Simulation summary

According to LDA, MoRu in P-6m2 (+0.8% equibiaxial strain in (0001)) has a volume per atom of 14.3 Å^3/atom.
According to PBEsol, B2 MgAg in Pm-3m (-0.75% equibiaxial strain in (111)) has a volume per atom of 17.5 Å^3/atom. When unstrained MgAg (Pm-3m) is measured, the volume is 16.85 Å³/atom (diffraction).
According to MEAM (force field), Co5Cu in P-3m1 (-1.6% equibiaxial strain in (0001)) has a volume per atom of 11.0 Å^3/atom.
According to r²SCAN+rVV10, Sr2ZrHfO6 in P4mm has a volume per atom of 14.0 Å^3/atom.
At the RPBE level, cubic Rb3Bi shows a volume per atom of 51.1 Å^3/atom.
According to PBEsol, HfSi2O6 in C222 has a volume per atom of 17.0 Å^3/atom.
According to r²SCAN+rVV10, Ga2AlBN4 in Cm has a volume per atom of 9.7 Å^3/atom.
According to PBEsol, ordered GaP0.5As0.5 in C2/m has a volume per atom of 21.6 Å^3/atom.
At the PBE level, ferroelectric orthorhombic HfO2 (uniaxially strained by +1% along [100]) shows a volume per atom of 11.3 Å^3/atom. In the lab, unstrained HfO2 (P21/c) shows a volume of 11.53 Å³/atom (diffraction).
According to PBEsol, ordered LiTa0.5Nb0.5O3 in R-3 (uniaxially strained by +1% along [1-100]) has a volume per atom of 10.6 Å^3/atom.
According to PET-OMat-S (machine-learned potential), Pb2SnTiO6 in R3m (uniaxially strained by +0.8% along [0001]) has a volume per atom of 13.6 Å^3/atom.
At the vdW-DF level, ordered NiIn0.5Al1.5 in Fmm2 shows a volume per atom of 16.4 Å^3/atom.
At the PBEsol level, MgGeO3 in R32 (-1.2% equibiaxial strain in (0001)) shows a volume per atom of 9.5 Å^3/atom. Experimentally, unstrained MgGeO3 (C2/c) has a volume of 10.88 Å³/atom (293 K, diffraction).
According to PBE+D3(BJ), WVAs2Cl2 in P-6m2 has a volume per atom of 17.3 Å^3/atom.
At the PBE+U level, LiCuFeF4 in P4_122 shows a volume per atom of 13.2 Å^3/atom.
According to PBE, B3 ZnO (+2% equibiaxial strain in (111)) has a volume per atom of 12.6 Å^3/atom. When unstrained ZnO (P63mc) is measured, the volume is 11.90 Å³/atom (293 K, diffraction).
At the r²SCAN level, ZrWC2 in P-6m2 shows a volume per atom of 11.4 Å^3/atom.
At the PET-MAD-S 1.6 (machine-learned potential) level, Pt3IrAl4 in R3 (uniaxially strained by +1% along [0001]) shows a volume per atom of 14.4 Å^3/atom.
At the LDA level, ordered Al0.125In0.125Ga0.75As in I-42m (uniaxially strained by -0.5% along [100]) shows a volume per atom of 22.7 Å^3/atom.
According to PET-OMAD-S (machine-learned potential), YScInN3 in P-3m1 (P-3m1 atomic arrangement with 33% mixed pairs) has a volume per atom of 12.6 Å^3/atom.
According to r²SCAN, SnHfSi2O8 in Pm (Pm order with 22% unlike pairs) has a volume per atom of 10.0 Å^3/atom.
At the PET-MAD-S 1.6 (machine-learned potential) level, ScYN2 in P3m1 shows a volume per atom of 15.4 Å^3/atom.
At the GFN1-xTB (tight binding) level, delta′-Ti2N in I41/amd (+1.5% biaxial strain in the (001) plane) shows a volume per atom of 12.3 Å^3/atom. Experimentally, unstrained Ti2N (I41/amd) has a volume of 12.58 Å³/atom (diffraction).
According to GFN1-xTB (tight binding), ReNb3S4Se4 in P3m1 has a volume per atom of 17.0 Å^3/atom.
According to PBE, AuNi2Sn in Amm2 has a volume per atom of 15.3 Å^3/atom.
At the PBE level, ZnIn2Te4 in I-4 shows a volume per atom of 35.7 Å^3/atom.
According to r²SCAN, La2ScAlO6 in P4/mmm (at 6 GPa) has a volume per atom of 11.8 Å^3/atom.
At the LDA level, TaVW2S8 in Pmm2 (remark: doubtful) shows a volume per atom of 17.0 Å^3/atom.
According to MACE-MPA-0 (machine-learned potential), Ta2NbN3 in Imm2 (+2.4% equibiaxial strain in (001)) has a volume per atom of 11.6 Å^3/atom.
At the MACE-MPA-0 (machine-learned potential) level, AgNi5Sn2 in Pm shows a volume per atom of 13.9 Å^3/atom.
According to LDA, ThCo2Ge2 in P4/nmm (alternating spin-up and spin-down (110) planes) has a volume per atom of 15.6 Å^3/atom.
According to PBEsol, PtNi3Si4 in Pm has a volume per atom of 12.6 Å^3/atom.